DFT results

| formula | space group | method | result | observed |
|---|---|---|---|---|
| FeWB | Pnma, no. 62 | r2SCAN | mean phonon frequency (W) 151 cm-1; mean phonon frequency (Fe) 267 cm-1; mean phonon frequency (B) 530 cm-1 | - |
| CaZn2Sb2 | P-3m1 | r2SCAN+rVV10 | mean phonon frequency 124 cm-1; Debye temperature of the mean phonon frequency 238 K; widest phonon gap 0 cm-1; zero point energy 23.0 meV/atom; isochoric specific heat at 298 K 0.291 J/(g K) | Debye temperature 234 K (trigonal CaAl2Si2 type, calorimetric, specific heat) |
| LaSrAsSe | R3m, no. 160 | r2SCAN+rVV10 | mean phonon frequency (Sr) 116 cm-1; mean phonon frequency (La) 109 cm-1; mean phonon frequency (As) 142 cm-1; mean phonon frequency (Se) 120 cm-1 | - |
| PtSnF6 | C2/m | r2SCAN+rVV10 | mean phonon frequency (Pt) 138 cm-1; mean phonon frequency (Sn) 210 cm-1; mean phonon frequency (F) 326 cm-1 | - |
| AuF2 | Cmce | r2SCAN+rVV10 | mean phonon frequency (Au) 109 cm-1; mean phonon frequency (F) 255 cm-1 | - |
| ZnCu2SiSe2S2 | C2, no. 5 | r2SCAN | mean phonon frequency (Cu) 121 cm-1; mean phonon frequency (Zn) 139 cm-1; mean phonon frequency (Si) 361 cm-1; mean phonon frequency (Se) 166 cm-1; mean phonon frequency (S) 282 cm-1 | - |
| TiSr2BaO5 | Immm, no. 71 | r2SCAN | mean phonon frequency (Ba) 88 cm-1; mean phonon frequency (Sr) 157 cm-1; mean phonon frequency (Ti) 302 cm-1; mean phonon frequency (O) 357 cm-1 | - |
| rutile-type PdF2 | - | r2SCAN | mean phonon frequency (Pd) 166 cm-1; mean phonon frequency (F) 272 cm-1 | - |
| Cu2GeSe3 | Cc | r2SCAN | mean phonon frequency (Cu) 122 cm-1; mean phonon frequency (Ge) 181 cm-1; mean phonon frequency (Se) 156 cm-1 | - |
| GaCuS2 | Pmn21, no. 31 | r2SCAN | mean phonon frequency 209 cm-1; Debye temperature of the mean phonon frequency 401 K; widest phonon gap 72 cm-1; zero point energy 38.9 meV/atom; isochoric specific heat at 298 K 0.456 J/(g K) | GaCuS2 (I-42d): Debye temperature 356 K (T to 0 K limit) |
| V3SiC | Cmcm | r2SCAN | mean phonon frequency (V) 264 cm-1; mean phonon frequency (Si) 359 cm-1; mean phonon frequency (C) 624 cm-1 | - |
| LaTa3O9 | Pnma | r2SCAN | mean phonon frequency (La) 129 cm-1; mean phonon frequency (Ta) 181 cm-1; mean phonon frequency (O) 452 cm-1 | - |